{"compound": "hexagonal WNbSe4", "space_group": "P-6m2, hexagonal", "method": "PBE+D3(BJ)", "density of states within about 0.4 eV of the Fermi level [states/eV per atom]": 0.397}
{"compound": "trigonal Zn2CaSb2", "space_group": "P-3m1, trigonal", "system": "Te_Sb defect, 1 of 12 replaced", "method": "vdW-DF-cx", "density of states within about 0.4 eV of the Fermi level [states/eV per atom]": 0.160}
{"compound": "rhombohedral ordered GaSe0.5S0.5", "space_group": "R3m, rhombohedral", "system": "freestanding sheet, layer count 2", "method": "LDA", "remark": "doubtful", "electron affinity [eV]": 3.75}
{"compound": "monoclinic YCI", "space_group": "C2/m, monoclinic", "observed": "volume 24.03 Å³/atom (diffraction)", "method": "optB88-vdW", "volume [Å³/atom]": 24.7}
{"compound": "hexagonal ordered Hf0.25Zr0.75", "space_group": "P63/mmc, hexagonal", "system": "Na_Zr defect, 16.7% Na substitution", "method": "revTPSS", "density of states within about 0.4 eV of the Fermi level [states/eV per atom]": 1.097}
{"compound": "CoFe", "space_group": "Cmmm", "system": "(010) surface, 4.0 Å film", "method": "PBEsol", "magnetic moment [μB/atom]": 2.28}
{"compound": "rhombohedral GaInS3", "space_group": "R32, rhombohedral", "system": "Se_S defect (site 1 of 2), 1 of 18 replaced", "observed": "undoped GaInS3 (P61): band gap 2.73 eV (imaging spectroscopic ellipsometry)", "method": "TPSS", "remark": "doubtful", "calculated widest gap near the Fermi level [eV]": 0.658, "calculated gap between filled and empty levels [eV]": 0.658}
{"compound": "trigonal Pt2SnS6", "space_group": "P-31m, trigonal", "method": "optB88-vdW", "volume [Å³/atom]": 21.5}
{"compound": "(11-20) rhombohedral PtCo surface", "space_group": "R-3m, rhombohedral", "system": "d_slab = 9.3 Å", "method": "rev-vdW-DF2", "magnetic moment [μB/atom]": 1.10}
{"compound": "(10-10) hexagonal close-packed Os surface", "system": "d_slab = 9.4 Å", "method": "r2SCAN", "density of states within about 0.2 eV of the Fermi level [states/eV per atom]": 0.924}
{"compound": "tetragonal Sn3Zn2HgP6", "space_group": "P-4m2, tetragonal", "system": "Ga_Sn defect (site 2 of 2), 1 of 6 replaced", "method": "SevenNet-0+D3(BJ) (machine-learned potential)", "substitution energy [eV]": -0.07}
{"compound": "A-type Y2O3", "space_group": "P-3m1", "system": "Al substituting for Y, 1 in 18", "method": "PET-OMAD-S+D3(BJ) (machine-learned potential)", "substitution energy [eV]": 2.26}
{"compound": "Mg2Sb3", "space_group": "P-3m1", "system": "(11-20) surface, 9.6 Å film", "method": "PBE+D3(BJ)", "work function [eV]": 4.05}
{"compound": "orthorhombic Sc2O3", "space_group": "Pbcn, orthorhombic", "observed": "Sc2O3 (Ia-3): band gap 6.3 eV", "method": "HSE06", "calculated band gap [eV]": 5.39}
{"compound": "Bi5Sb3S6Se6", "system": "freestanding sheet", "method": "rVV10", "mean distance to the nearest neighbour [Å]": 2.713, "height between the outermost atoms [Å]": 11.10, "lattice constant a [Å]": 4.063, "lattice constant b [Å]": 11.39, "mean distance from Bi to its 3 nearest neighbours [Å]": 2.797, "mean distance from Sb to its 3 nearest neighbours [Å]": 2.677}
{"compound": "fcc Ti", "observed": "Ti (P63/mmc): volume 17.66 Å³/atom (diffraction)", "method": "EAM (force field)", "volume [Å³/atom]": 17.8}